At the HSE06 level, Ca4Bi2O (I4/mmm) (+0.5% uniaxial strain along [100]) shows a theoretical minimum direct band gap of 1.792 eV, an orientationally averaged effective hole mass (harmonic average) of 0.213 mₑ, a strain energy of 0.143 meV/atom and an axial stress under uniaxial loading (tensile positive) of 0.423 GPa.
At the vdW-DF-cx level, Sn₃Ba₄O₁₀ (I4/mmm, tetragonal) shows a theoretical minimum direct band gap of 1.625 eV.
At the rVV10 level, C₃₀H₂₀OTe (P1̄, triclinic) shows a mean atomic volume of 10.1 Å^3/atom.
According to LAK, TiVCr2N4 (Pmmm) (at 2 GPa) has a total magnetic moment per atom of 0.69 μ_B/atom.
According to rev-vdW-DF2, MoS₂ (P6₃mc, hexagonal) has a mean atomic volume of 17.4 Å^3/atom. Experimentally, MoS2 (R3m) has a volume of 17.68 Å³/atom (diffraction).
According to PET-OMat-S (machine-learned potential), Al₅NAs₃Sb (Cm, monoclinic) has a bulk elastic modulus of 65 GPa.
At the r2SCAN level, BaCaCu4O6 (P21/m) (on the lattice of CaPbCu4O6) (remark: doubtful: the k-mesh, or the interpolation on it, may be too coarse) shows an arithmetic mean of the Voigt and Reuss shear moduli of 14.52 GPa and an aggregate Young's modulus Y (VRH) of 40.60 GPa.
At the PBEsol level, MgSnPb₃Te₅ (R3m, rhombohedral) (-3% uniaxial strain along [11-20]) shows a theoretical band gap Eg of 0.17 eV.